DFT results

In2GeSiO7 [Cm], +2.25% shear strain between [001] and [010]; HSE06@PBE; calculated band gap: 4.27 eV
Ga3As2Sb [Cm]; r2SCAN; calculated band gap: 0.47 eV
LiFe6Ga4 [R-3m], -4.5% biaxial strain in the (0001) plane; PBEsol; calculated band gap: 0.00 eV
MoSSe [P-6m2], biaxially strained by +1.5% in the (0001) plane; GW (G₀W₀@PBE); calculated band gap: 0.81 eV; vs measured: MoSSe (P3m1): optical gap 1.78 eV (film, 1 layer, 0 K, photoluminescence of the neutral exciton)
W2IrNi [Pmm2]; PBE; calculated band gap: 0.00 eV
magnesium peroxide (MgO2) [R-3m]; GW (G₀W₀@PBE); calculated band gap: 5.34 eV; vs measured: MgO2 (Pa-3): optical gap 4.41 eV (nanostructure, UV-Vis absorption)
SrMgS2 [R-3m]; HSE06@PBE; calculated band gap: 3.62 eV
wurtzite magnesium selenide [P63mc]; HSE06@PBE; calculated band gap: 3.58 eV; vs measured: MgSe (zincblende, F-43m): band gap 4.0 eV
SnCdO2 [P4mm]; r2SCAN+rVV10; calculated band gap: 0.56 eV
GaAlInB5N8 [Pm]; PBE+D3(BJ); calculated band gap: 2.81 eV
In2PN [P-4m2]; LDA; calculated band gap: 0.00 eV
InGa3Al2P2As4 [P1], P1 atomic arrangement with 36% mixed pairs; PBEsol; calculated band gap: 1.00 eV